Calculated properties

Task: estimate the HSE06@PBE result for monoclinic Na3LiNb4O12 (space group C2, #5) ((001) biaxial strain, ε∥ = +1.5%, ε⊥ = 0).
Answer: calculated direct gap Eg,dir 5.792 eV

Q: What does PBEsol give for AuSbV2O7 (space group C2)?
A: The volume is 14.8 A^3/atom.

Q: What does PBE give for monoclinic ZrTiN2 (space group C2/m, #12)?
A: The E_f is -1.70 eV atom⁻¹.

Q: What does PET-OMAD-S (machine-learned potential) give for trigonal GaAl5N4As2 (space group P3m1, #156)?
A: The modulus of rigidity (Hill average) is 49.08 GPa, the aggregate Young's modulus Y (VRH) is 129.9 GPa, the elastic stiffness c11 is 172.6 GPa, the elastic stiffness c12 is 93.30 GPa, the elastic stiffness c13 is 83.10 GPa and the elastic stiffness c33 is 247.2 GPa.

Q: What does PET-OMAD-S (machine-learned potential) give for monoclinic Ta3Mo4 (space group C2/m, #12) (remark: without LO-TO splitting)?
A: The ω_max(Γ) is 263 cm^-1.

Q: What does LDA give for NiAs-type CrSb (space group P63/mmc)?
A: The magnetization M is 1.14 μB/atom.

Task: estimate the PBEsol result for tetragonal SnSi4C5 (space group I-4m2, #119) (P = 5 GPa) (remark: doubtful).
Answer: mean clamped-ion dielectric constant 7.529

Q: What does HSE06 give for marcasite-type OsP2 (+2% [100] uniaxial strain)?
A: The calculated direct gap Eg,dir is 1.815 eV.

Task: estimate the PBEsol result for tetragonal V3PdCu3In (space group P4mm, #99).
Answer: D(E) averaged from about 0.2 eV below to about 0.2 eV above EF 0.798 states/eV per atom

Q: What does r²SCAN give for Sr2HfTiO6 (space group Pmm2)?
A: The volume is 13.1 A^3/atom.

Q: What does HSE06@PBE give for Li2ClI (space group R-3m) (-1.2% biaxial strain in the (10-10) plane)?
A: The calculated E_gap is 4.23 eV.

Q: What does PBEsol give for an atomically thin sheet of NbReS4 (under an in-plane biaxial strain of +2.4%)?
A: The E_vac − E_CBM is 4.93 eV.

Task: estimate the LDA result for hexagonal Mo3Co3Ge2Si (space group P-6, #174).
Answer: E_f -0.27 eV atom⁻¹

Task: estimate the PBE result for Ta3AlC2 MAX phase.
Answer: D(E) averaged from about 0.4 eV below to about 0.4 eV above EF 0.205 states/eV per atom

Q: What does r²SCAN give for trigonal Lu2YSc3O9 (space group P3m1, #156) (biaxially strained by +3% in the (0001) plane)?
A: The volume is 12.4 A^3/atom.

As measured, BaTiO3 (P4mm) has an electron mass of 6.5 m_e (n-type).
Q: What does r²SCAN give for cubic BaTiO3 (space group Pm-3m, #221) (biaxially strained by +2.4% in the (001) plane)?
A: The average electron effective mass is 0.67 m0.

Task: estimate the PET-MAD-S 1.6 (machine-learned potential) result for tetragonal Ba4PbTi5O15 (space group P4/mmm, #123) (biaxially strained by +2.25% in the (001) plane).
Answer: strain-induced change in total energy 12.30 meV/atom and half-trace of the in-plane stress tensor (compression negative) 6.667 GPa

Task: estimate the PBEsol result for tetragonal Ti2V2Mn2FeCo (space group P4mm, #99) (-2% [001] uniaxial strain).
Answer: a-axis length 4.092 Å, unit-cell parameter c 5.652 Å, density 7.409 g cm⁻³, mean nearest-neighbour distance 2.464 Å, shortest Co nearest-neighbour distance 2.488 Å and first-shell Co bond distance (max.) 2.918 Å

When Ba3ZnTa2O9 (P-3m1) is measured, the density is 7.944 g/cm³ (perovskite, theoretical density from lattice constants) and a = 5.781, c = 7.082 Å (1:2 ordered hexagonal perovskite).
Q: What does r²SCAN give for trigonal Ba3ZnTa2O9 (space group P-3m1, #164)?
A: The density is 7.895 g cm⁻³, the mean nearest-neighbour distance is 2.168 Å, the a-axis length is 5.790 Å, the unit-cell parameter c is 7.123 Å and the avg. NN distance at the Zn site (6 neighbors) is 2.136 Å.

Task: estimate the SevenNet-0 (machine-learned potential) result for tetragonal TeMoO6 (space group P4/mmm, #123).
Answer: modulus of rigidity (Hill average) 106.1 GPa, aggregate Young's modulus Y (VRH) 264.6 GPa, elastic stiffness c11 476.8 GPa, elastic stiffness c12 25.80 GPa, elastic stiffness c13 16.60 GPa and elastic stiffness c33 495.0 GPa

Task: estimate the GLLB-SC result for trigonal Ga2AlN3 (space group P3m1, #156).
Answer: average electron effective mass 0.25 m0

In experiments on Ca2CuO3 (Immm), the volume is 12.56 Å³/atom (diffraction).
Q: What does SevenNet-l3i5 (machine-learned potential) give for orthorhombic Ca2CuO3 (space group Immm, #71)?
A: The volume is 12.8 A^3/atom.

Q: What does Stillinger-Weber (force field) give for trigonal HgZn2STe2 (space group P3m1, #156) (remark: without LO-TO splitting)?
A: The ω_max(Γ) is 405 cm^-1.

As measured, FeWO4 (P2/c) has an ordered moment of 4.75 μB (for Fe, 30 K, neutron powder diffraction).
Q: What does PBEsol give for ferberite (FeWO4) (space group P2/c, #13) (FM ordering)?
A: The D(E) averaged from about 0.4 eV below to about 0.4 eV above EF is 0.478 states/eV per atom, the degree of spin polarisation around EF is -99.81 % and the largest on-site spin moment is 3.405 Bohr magnetons.